1. antiperovskite Ca3NBi [Pm-3m]: GGA-PBEsol volume 23 Å³/atom; vs experiment: volume = 23.36 Å³/atom (diffraction)